First-principles data

When substitutional Hg on the In site (Hg_In) in CuPt-ordered InGaP2 (1 in 7) is calculated with DFT-PBE, the lattice parameter a is 4.034 Å, the c-axis length is 20.04 Å, the average distance from the dopant site to its 4 nearest neighbors is 2.531 Å and the volumetric strain based on volume per atom is -0.404 %. We ran r2SCAN+D3(BJ) on a (101) film of Bi2O2Te (bismuth oxytelluride) (about 8 Å thick (on the ordered crystal's own axes)) and found that its valence band maximum below the vacuum level is 4.27 eV. We ran DFT (r2SCAN) on a (100)-oriented surface of Mg5CdO6 (C2/m, no. 12) (4.6 Å film) and found that its calculated minimum vertical band gap is 0.310 eV. We ran DFT-PBE on a (001)-oriented surface of ε-iron monosilicide (6.7 Å film) (remark: doubtful) and found that its WF is 4.59 eV. When a neutral V vacancy in C15 TaV2 (Fd-3m) (24-atom cell, V-rich) is calculated with r2SCAN+SOC (remark: doubtful: it includes the strain energy of another functional's geometry), the E_form is 2.88 eV. We ran DFT-PBEsol on a neutral Sn-on-Te antisite (Sn_Te) in PbSnTe2 (R-3m, no. 166) (28-atom cell, from the pure elements) (remark: doubtful) and found that its E_form is 1.20 eV. When the (10-10) surface of 2H-GaCuO2 (P63/mmc) (10.5 Å film) is calculated with DFT-PBE, the surface energy σ is 0.64 J/m^2. When B substituting for C in GeSiCSn (P3m1) (under -3% of biaxial strain in the (0001) plane (on the ordered crystal's own axes), 11.1% B) is calculated with DFT-PBE, the DOS within ~0.4 eV of E_F is 0.090 states/eV per atom. We ran DFT (r2SCAN) on substitutional Mn on the Ti site (Mn_Ti) in TiTaC2 (P4/mmm, no. 123) (1 in 8) and found that its DOS within ~0.4 eV of E_F is 0.314 states/eV per atom, its spin polarization near the Fermi level is 10.80 %, its net spin magnetic moment per cell is 3.096 μB and its largest single-site spin moment (m_max) is 3.195 μB. When Li4Fe4S4Te3Se (P3m1, no. 156) is calculated with DFT-PBEsol (remark: doubtful: it includes the strain energy of another functional's geometry), the ΔE_mix vs. P3m1 LiFeSSe and P3m1 LiFeSTe is -2.509 meV/atom. When Ta2NbC3 (P-3m1) is calculated with PET-OMAD-S (machine-learned potential) (remark: without LO-TO splitting), the highest phonon wavenumber at q = 0 (without LO–TO splitting) is 682 cm-1. When a (001)-oriented surface of fcc lithium metal (15.1 Å film) is calculated with WC, the DOS within ~0.2 eV of E_F is 0.511 states/eV per atom. When PtSSe (P21/m) is calculated with vdW-DF-cx (remark: doubtful), the DOS within ~0.2 eV of E_F is 0.165 states/eV per atom. When a (11-20)-oriented surface of SrAlGeH (P3m1, no. 156) (4.2 Å film) is calculated with DFT-PBEsol, the surface energy σ is 0.96 J/m^2. We ran DFT-PBE on a (0001) film of TaSi2 (about 9 Å thick, with W for the outermost Ta) and found that its WF is 4.57 eV. When a (11-20)-oriented surface of CaPbS2 (R-3m, no. 166) (8.1 Å film) is calculated with HSE06@PBE, the calculated minimum vertical band gap is 2.551 eV. We ran DFT-PBE on WMo2CrN4 (P-3m1) and found that its DOS within ~0.4 eV of E_F is 0.518 states/eV per atom. When TlSbO2 (P4mm) (under -2.25% of biaxial strain in the (001) plane (on the ordered crystal's own axes)) is calculated with DFT (LDA), the calculated largest E_g near the Fermi energy is 1.095 eV and the calculated occupied-unoccupied gap is 1.095 eV. We ran hybrid DFT (HSE06) on Ge substituting for Si in Li2CaSiO4 (I-42m) (1 in 4) and found that its calculated largest E_g near the Fermi energy is 6.821 eV and its calculated occupied-unoccupied gap is 6.821 eV. We ran r2SCAN+D3(BJ) on a sheet of InGaTe2 (P6_3mc, no. 186) (2 layers) and found that its average nearest-neighbor distance is 2.683 Å, its thickness between the outermost atoms is 14.03 Å and its mean spacing of neighbouring layers is 8.767 Å. When a neutral Se-site vacancy (V_Se) in 2H-tungsten diselenide (24-atom cell) is calculated with PBE+D3(BJ), the mean outward NN displacement Δr around the defect is -0.079 Å and the greatest distance moved by any host atom is 0.098 Å. As measured, FeNi (P4/mmm) has a volume of 11.49 Å³/atom (diffraction). We ran DFT-PBE on L10 FeNi and found that its volume is 11.5 Å³ per atom. We ran MACE-MPA-0 (machine-learned potential) on CoAgAl (P3m1, no. 156) and found that its Voigt–Reuss–Hill shear modulus is 37.44 GPa, its Hill-averaged Young's modulus is 100.9 GPa, its C11 is 168.9 GPa, its C12 is 89.11 GPa, its C13 is 72.06 GPa and its C33 is 190.2 GPa. We ran DFT-PBEsol on a (110)-oriented surface of GeSiO4 (I4_1md, no. 109) (8.6 Å film) and found that its valence band maximum below the vacuum level is 8.45 eV. We ran HSE06@PBE on a (001)-oriented surface of HfO2 (hafnia) (Pbca, no. 61) (5.0 Å film) and found that its valence band maximum below the vacuum level is 8.52 eV. When a (11-20) film of Ga3Al2Sb5 (about 9 Å thick ({110} on the underlying cubic axes), with As for the outermost Sb) is calculated with HSE06@PBE, the calculated band-gap energy is 1.18 eV. When substitutional Bi on the Ta site (Bi_Ta) (3-fold site) in Ta3CN2 (Amm2, no. 38) (5.56% Bi) is calculated with DFT-PBE, the DOS within ~0.4 eV of E_F is 0.290 states/eV per atom. When a neutral Ga-on-In antisite (Ga_In) in In2GaAlO6 (P-6m2, no. 187) (30-atom cell) is calculated with DFT-PBEsol, the calculated largest E_g near the Fermi energy is 1.747 eV and the calculated occupied-unoccupied gap is 1.747 eV. We ran DFT-PBE on a sheet of NbSeTe (P63mc) (1 layer) and found that its calculated band-gap energy is 0.00 eV. When substitutional Zn on the Al site (Zn_Al) in ScGa2AlN4 (P3m1, no. 156) (1 in 4) is calculated with DFT-PBE, the lattice parameter a is 3.273 Å, the c-axis length is 10.63 Å, the average distance from the dopant site to its 4 nearest neighbors is 2.069 Å and the volumetric strain based on volume per atom is 1.138 %. We ran DFT-PBEsol on the (110) surface of TiCoBi (F-43m) (6.3 Å film) and found that its electron affinity (EA) is 4.16 eV. When a neutral Al-on-P antisite (Al_P) in B3 aluminium phosphide (32-atom cell, P-rich) is calculated with DFT (r2SCAN) (remark: doubtful: it includes the strain energy of another functional's geometry), the E_form is 6.34 eV.